Computed values

According to HSE, BaLaGe2 (space group Cmcm) has a ΔE_f of -0.8 eV per atom. At the GGA-PBEsol level, CuSbS (space group Pnma) shows a ΔE_f of -0.1 eV per atom. At the HSE level, orthorhombic MnPt₃Cu (space group Cmcm, orthorhombic) (remark: not the ground state; doubtful: it includes the strain energy of another functional's geometry) shows a ΔE_f of -0.5 eV per atom. At the rMS-RPBEl level, tetragonal VPt₄ (space group I4/m, tetragonal) (remark: doubtful: it includes the strain energy of another functional's geometry) shows a ΔE_f of -0.4 eV per atom. At the HSE level, tetragonal CuCdHgAlS₄ (space group I4̄, tetragonal) shows a ΔE_f of -0.7 eV per atom. According to r2SCAN+rVV10, cubic NiCuAl₂ (space group Fm3̄m, cubic) has a ΔE_f of -0.5 eV per atom. According to LDA, tetragonal YMnFeSi₂ (space group I4̄m2, tetragonal) (remark: doubtful: it includes the strain energy of another functional's geometry) has a ΔE_f of -0.7 eV per atom. In the lab, VSi2 (P6222) shows a formation enthalpy of -112.4 kJ/mol, or -0.3883 eV/atom (powder, high-temperature calorimetry). According to SCAN, C40 vanadium disilicide (remark: doubtful: it includes the strain energy of another functional's geometry) has a ΔE_f of -0.4 eV per atom. According to PET-OMat-S (machine-learned potential), hexagonal CaNiPd₃Ga₆ (space group P6̄m2, hexagonal) has a ΔE_f of -0.6 eV per atom. At the PET-OMat-S (machine-learned potential) level, rhombohedral Ba₈Ir₄CuAu₃ (space group R3m, rhombohedral) shows a ΔE_f of -0.2 eV per atom. According to PET-OMAD-S (machine-learned potential), orthorhombic CaCu₃PdZn₂ (space group Fmm2, orthorhombic) has a ΔE_f of -0.2 eV per atom. At the GGA-PBEsol level, rhombohedral CsInBr₃ (space group R3̄, rhombohedral) shows a ΔE_f of -1.4 eV per atom. At the MS1 level, tetragonal Ti₂TaSi₂ (space group P4/mbm, tetragonal) (remark: doubtful: it includes the strain energy of another functional's geometry) shows a ΔE_f of -0.7 eV per atom. In the lab, KO3I (P21/m) shows a formation enthalpy of -508.2 kJ/mol (monoclinic, 298 K). According to MACE-MPA-0 (machine-learned potential), monoclinic KO₃I (space group P2₁/m, monoclinic) has a ΔE_f of -1.1 eV per atom. According to LDA, orthorhombic Hf₃N₄ (hafnium(IV) nitride) (space group Pnma, orthorhombic) (remark: doubtful: it includes the strain energy of another functional's geometry) has a ΔE_f of -2.0 eV per atom. According to r²SCAN, Rb2TeO2F4 (space group C2/m) has a ΔE_f of -2.2 eV per atom.